First-principles data

Task: estimate the DFT (PBEsol) result for Nb4CN3 in Imm2, orthorhombic (uniaxially strained by +1.2% along [010]).
Answer: DOS within ~0.2 eV of EF 0.391 states/eV per atom, energy difference ΔE with respect to the unstrained lattice 3.540 meV per atom and σ (uniaxial, tension positive) 8.941 GPa

Q: What does PBE+D3(BJ) give for TaWMo2Se8 in Pmm2 (+1.2% biaxial strain in the (010) plane)?
A: The largest W–ligand distance in the first coordination shell is 2.548 Å and the (010) out-of-plane strain is -0.429 %.

Q: What does MACE-MPA-0 (machine-learned potential) give for NbTaHfC3 in P3m1, trigonal?
A: The incompressibility is 331 GPa.

Task: estimate the r2SCAN meta-GGA result for WSbI in P-6m2 (at 3 GPa).
Answer: DOS within ~0.2 eV of EF 0.846 states/eV per atom

As measured, SnSe (Pnma) has a bulk modulus of 31.1 GPa (alpha-SnSe, GeS type, orthorhombic Pnma, synchrotron powder XRD in DAC).
Q: What does rev-vdW-DF2 give for alpha-SnSe?
A: The incompressibility is 30 GPa.

Measurements on C (Fd-3m) at ambient pressure find a smallest direct gap of 7.3 eV (ultraviolet reflectance with Kramers-Kronig analysis).
Task: estimate the GFN1-xTB (tight binding) result for cubic diamond (C) (pressure: 12 GPa).
Answer: calculated direct band gap 6.122 eV

Q: What does PBE0@PBE give for MgCaF4 in Cmc2_1, orthorhombic?
A: The calculated direct band gap is 9.674 eV.

Experimentally, AlGa3N4 (alloy, P63mc) has a band gap of 3.95 eV (film, 106 nm, 300 K, spectroscopic ellipsometry).
Q: What does HSE06@PBE give for AlGa3N4 in P-43m, cubic (uniaxially strained by -0.5% along [111])?
A: The calculated direct band gap is 3.652 eV.

Task: estimate the DFT (PBE) result for Al2Ga3InN6 in P3m1, trigonal.
Answer: cell length a 3.243 Å, unit-cell edge length c 15.89 Å, D_calc 5.302 g/cm³, average nearest-neighbor distance ⟨dNN⟩ 1.954 Å, shortest bond length from N to its first coordination sphere 1.901 Å and largest N–ligand distance in the first coordination shell 2.203 Å

Q: What does GLLB-SC give for ZrSi2O6 in C222, orthorhombic?
A: The me* is 0.65 mₑ.

Q: What does DFT-LDA give for Ga2AlAs3 in P3m1 (-2.4% biaxial strain in the (10-10) plane)?
A: The energy difference ΔE with respect to the unstrained lattice is 12.84 meV per atom and the avg. in-plane stress (+ = tension) is -3.945 GPa.

Measurements on Nb (Im-3m) find a longitudinal speed of sound of 4.92 km/s (polycrystal, 293 K), a transverse speed of sound of 2.149 km/s (cubic, 0 K) and a Debye temperature of 277 K (low-temperature limit).
Task: estimate the GFN1-xTB (tight binding) result for Nb in Im-3m.
Answer: isotropic aggregate VP 4.265 km s⁻¹, polycrystalline transverse sound velocity 2.110 km s⁻¹ and Debye temperature ΘD from the average sound velocity 263.8 K

Task: estimate the PET-MAD-S 1.6 (machine-learned potential) result for LiPd2Sn in Fm-3m.
Answer: wavenumber of the lowest-lying optical phonon at the Brillouin zone centre (negative if imaginary) 114.0 cm⁻¹

Task: estimate the MACE-MPA-0 (machine-learned potential) result for SnPdAg2 in F-43m, cubic.
Answer: isotropic shear modulus μ (Hill approximation) 13.69 GPa, Hill Young's modulus EH 39.05 GPa, C11 89.21 GPa, C12 87.00 GPa, C44 40.49 GPa and Poisson's ratio (Voigt–Reuss–Hill average) 0.426

As measured, Si0.5Ge0.5 (diamond-type random alloy, Fd-3m) has a highest zone-centre phonon of 490 cm⁻¹ (film, 300 K, Raman scattering).
Task: estimate the DFT (PBEsol) result for SiGe in P-6m2 (-1% uniaxial strain along [11-20]) (remark: without LO-TO splitting).
Answer: highest optical phonon frequency at Γ 463 cm⁻¹

Task: estimate the DFT (PBE) result for Cu3GeO4 in Cm, monoclinic (pressure: 12 GPa).
Answer: DOS within ~0.2 eV of EF 0.794 states/eV per atom